First-principles data

We ran DFT-PBEsol on Ba6Pd2Zn(11-20) surface (P-31m, trigonal) (d_slab = 11.8 Å) and found that its calculated energy gap is 0.00 eV.
When SrTiN2(100) surface (P4/nmm, tetragonal) (d_slab = 13.5 Å) is calculated with DFT (r2SCAN), the calculated energy gap is 1.51 eV. When bulk SrTiN2 (P4/nmm) is measured, the band gap is 1.63 eV (polycrystal, optical absorption edge).
When BaCaZnIn(110) surface (F-43m, cubic) (d_slab = 13.9 Å) is calculated with hybrid DFT (HSE06), the calculated energy gap is 0.00 eV.
When MgPt2Ni (I4/mmm, tetragonal) is calculated with r2SCAN+rVV10, the calculated energy gap is 0.00 eV.
When YbNi4As2(001) surface (P4_2/mnm, tetragonal) (d_slab = 5.5 Å) is calculated with hybrid DFT (HSE06), the calculated energy gap is 0.00 eV. In experiments on bulk YbNi4As2 (P42/mnm), the band gap is 0 eV (a metal, no gap).
When WIr (P4/mmm, tetragonal) is calculated with GAM, the calculated energy gap is 0.00 eV.
We ran hybrid DFT (HSE06) on Al3PAs2 (Imm2, orthorhombic) and found that its calculated energy gap is 2.11 eV.
We ran r2SCAN+D3(BJ) on a sheet of Nb2Sn3S10 (C2/m) (1 layer) (remark: doubtful: differences from other cells or methods may come from unequal k-meshes, smearings or other settings) and found that its calculated energy gap is 0.16 eV.
We ran HISS on Ag4SiSe4(010) surface (Cm, monoclinic) (d_slab = 8.8 Å) and found that its calculated energy gap is 1.12 eV.
When TiRePd5Cu (Immm, orthorhombic) is calculated with DFT (r2SCAN), the calculated energy gap is 0.00 eV.
When a (001)-oriented film of CaPtH4 (around 10 Å in thickness, indices relative to the ordered structure's axes, outermost H exchanged for Br) is calculated with hybrid DFT (HSE06), the calculated energy gap is 0.00 eV.
When USi3(311) surface (Pm-3m, cubic) (d_slab = 12.0 Å) is calculated with DFT-PBEsol, the calculated energy gap is 0.00 eV. Measurements on bulk USi3 (Pm-3m) find a band gap of 0 eV (a metal, no gap).
When Nb2RhCo2 (P4/mbm, tetragonal) is calculated with BEEF-vdW, the calculated energy gap is 0.00 eV.
When Sr5N2Se2(100) surface (C2/m, monoclinic) (d_slab = 11.5 Å) is calculated with hybrid DFT (HSE06), the calculated energy gap is 1.62 eV.
When Sc4Pb5Ge3 (Cm, monoclinic) is calculated with optPBE-vdW, the calculated energy gap is 0.00 eV.
When ZrO2(010) surface (C2/m, monoclinic) (d_slab = 7.4 Å) is calculated with HISS+SOC, the calculated energy gap is 5.91 eV. Experimentally, bulk ZrO2 (phase not stated) has a band gap of 5.8 eV.